Calculated properties

Within DFT-PBEsol, rhombohedral Al3GaO6 in R3 (8 GPa) is found to have an atomic volume of 9 Å^3/atom.

Within PET-MAD-S 1.6 (machine-learned potential), tetragonal Ge2IPZr2 in P4mm is found to have an atomic volume of 22 Å^3/atom.

As measured, unstrained Os (P63/mmc) has a volume of 13.98 Å³/atom (diffraction). Within DFT (LDA), Os in P63/mmc (+2% biaxial strain in the (11-20) plane) is found to have an atomic volume of 14 Å^3/atom.

CaC2-type C2Y ((100) biaxial strain, ε = +1%) was studied in DFT-PBE, where its electronic DOS in a window of about ±0.2 eV centered on the Fermi energy equals 0.271 states/eV per atom, its mean magnitude of the group velocity on the Fermi surface equals 8.969 10⁵ m/s, its elastic strain energy equals 2.522 meV per atom and its half-trace of the in-plane stress tensor (compression negative) equals 2.944 GPa.

Within MACE-MPA-0 (machine-learned potential), hcp Mg in P63/mmc (-3.6% biaxial strain in the (11-20) plane) is found to have an elastic strain energy of 12.10 meV per atom and a half-trace of the in-plane stress tensor (compression negative) of -2.196 GPa.

Within PET-OMat-S (machine-learned potential), hexagonal AlAu2Sn in P-6m2 is found to have a lowest Γ-point phonon frequency excluding acoustic modes (imaginary reported as negative) of 38.57 cm^-1.

cubic Na3Sb in Fm-3m (in the unit cell of Na3As) was studied in DFT-PBEsol, where its lowest Γ-point phonon frequency excluding acoustic modes (imaginary reported as negative) equals 120.3 cm^-1.

Within DFT-PBE, a two-dimensional structure of Se4SnTi (both in-plane lattice constants changed by +1.6%) is found to have an elastic strain energy of 4.948 meV per atom and an average in-plane stress σ_2D (+ tensile, − compressive) of 1.075 N/m.

Experiment gives unstrained O2Sn (P42/mnm) an electron mass of 0.3 m_e (density-of-states). rutile O2Sn in P42/mnm (uniaxial ε_[001] = +3%, ε_⊥ = 0) was studied in DFT-PBE (remark: doubtful: the gap is so narrow that the bands may be inverted), where its m_e* equals 0.13 m_e.

Within PET-MAD-S 1.6 (machine-learned potential), YSc2In2N5 in R3m (+2% biaxial strain in the (0001) plane, other dimensions held) is found to have an elastic strain energy of 13.55 meV per atom and a half-trace of the in-plane stress tensor (compression negative) of 8.412 GPa.

Within r2SCAN+SOC, cubic AlCs2CuI6 in Fm-3m (remark: doubtful) is found to have an electronic DOS in a window of about ±0.2 eV centered on the Fermi energy of 0.071 states/eV per atom.

trigonal Al8S3Se3Te2 in P3m1 was studied in revPBE+D3(BJ), where its calculated E_gap equals 0.3 eV.

Within DFT-PBEsol, trigonal Cd2STe in P3m1 ((0001) biaxial strain, ε = +4.5%) is found to have an atomic volume of 31 Å^3/atom.

Within DFT-PBEsol, tetragonal BaO6SnTi2 in P4/mmm (in the unit cell of PbTi2SnO6) is found to have a lowest Γ-point phonon frequency excluding acoustic modes (imaginary reported as negative) of -149.9 cm^-1.

A two-dimensional structure of C (uniaxially strained in-plane by -1%, normal to a shortest lattice vector) was studied in MACE-MPA-0 (machine-learned potential) (remark: without LO-TO splitting), where its highest-frequency Γ mode without LO–TO splitting equals 1249 cm^-1.

Within PET-MAD-S 1.6 (machine-learned potential), monoclinic Cd4SSe2Te in Cm (-1% uniaxial strain parallel to [010]) is found to have an atomic volume of 29 Å^3/atom.